DFT results

## TiVN2 (C2/m), -0.75% uniaxial strain along [001]
GGA-PBEsol results
density of states within about 0.2 eV of the Fermi level: 0.386 states/eV per atom
energy relative to the unstrained cell: 0.707 meV/atom
uniaxial stress, positive in tension: -3.205 GPa

## Sr2RuAlO6 (Fm-3m, cubic)
GGA-PBEsol results
remark: not the ground state
magnetic moment: 0.25 μB/atom

## MgCd3 (Pmmn, orthorhombic)
GGA-PBEsol results
volume: 20.5 Å³/atom
experimental value: MgCd3 (P63/mmc): volume 21.22 Å³/atom (diffraction)

## Ga3AlN2As2 (Pm, monoclinic), -1% (001) biaxial strain
r²SCAN results
longest distance from As to its first shell of neighbours: 2.449 Å
strain normal to the (001) plane: 0.563 %

## HfTiAsP (P63mc, hexagonal)
OFR2 results
density of states within about 0.2 eV of the Fermi level: 0.306 states/eV per atom

## C7H8O2S (P-1, triclinic)
GGA-PBEsol results
remark: doubtful: it includes the strain energy of another functional's geometry
formation energy: -0.23 eV/atom

## Pd3Se4 (C2/m, monoclinic), under uniaxial strain of -1.5% in the [100] direction
PET-MAD-S 1.6 (machine-learned potential) results
energy relative to the unstrained cell: 0.922 meV/atom
uniaxial stress, positive in tension: -1.009 GPa

## Ba3CaHf2Se8 (P-3m1, trigonal)
SevenNet-l3i5 (machine-learned potential) results
formation energy: -1.62 eV/atom

## Sc2CuAl3 (P3m1)
GGA-PBEsol results
elastic constant C33: 89.82 GPa
elastic constant C44: 70.65 GPa
Poisson's ratio (Hill average): 0.222
longitudinal speed of sound in a polycrystal: 6.598 km/s
transverse speed of sound in a polycrystal: 3.945 km/s
elastic Debye temperature: 502.7 K

## ZrNiGe (Pnma, orthorhombic), under uniaxial strain of +2% in the [100] direction
mBEEF results
calculated band gap: 0.00 eV

## dinickel boride (P63/mmc, hexagonal)
MACE-MPA-0 (machine-learned potential) results
shear modulus (Hill average): 59.76 GPa
Young's modulus (Hill average): 161.8 GPa
elastic constant C11: 228.4 GPa
elastic constant C12: 137.5 GPa
elastic constant C13: 155.0 GPa
elastic constant C33: 357.5 GPa

## Hg3AlSn4 (Cmmm, orthorhombic), with the lattice vectors of In3AlSn4
MS-PBEl results
calculated band gap: 0.00 eV

## calcium astatide (P-3m1, trigonal), +3% equibiaxial strain in (0001), other strain components zero
CAM-B3LYP results
calculated band gap: 6.39 eV

## CsCl-type lanthanum monoantimonide
GGA-PBEsol results
volume: 29.7 Å³/atom
experimental value: LaSb (Fm-3m): volume 34.35 Å³/atom (diffraction)

## SrMnBi2 (I-4m2, tetragonal), external pressure of 3 GPa
r2SCANh results
largest spin moment on one atom: 4.389 μB
experimental value: SrMnBi2 (I4/mmm) at ambient pressure: ordered moment 3.75 μB (single crystal, for Mn, 10 K, single-crystal neutron diffraction)

## V3PtN (Pm-3m, cubic)
GGA-PBEsol results
lowest optical phonon at the zone centre (negative if imaginary): 150.6 cm⁻¹

## Zr3NiLiCuAl3 (P-62c, hexagonal)
GGA-PBEsol results
calculated band gap: 0.00 eV

## CuInSn (P4mm, tetragonal), external pressure of 2 GPa
WC results
calculated band gap: 0.00 eV

## MnFePtNi5 (Amm2), +1% uniaxial strain along [100]
PET-OMat-S (machine-learned potential) results
energy relative to the unstrained cell: 0.557 meV/atom
uniaxial stress, positive in tension: 1.521 GPa

## Mo2IrPt5 (Amm2, orthorhombic)
SOGGA results
volume: 14.7 Å³/atom

## C12H16Cl4N2O6Pt (P-1, triclinic), external pressure of 4 GPa
r2SCAN+SOC results
calculated band gap: 1.43 eV

## C8H14O4 (P1, triclinic), external pressure of 1 GPa
MN12-SX results
calculated smallest direct gap: 6.995 eV

## Pb2Cd3SeTe4 (Immm)
r²SCAN results
formation energy: -0.46 eV/atom

## Na3Ag3As2 (R-3m)
B1WC results
calculated band gap: 1.03 eV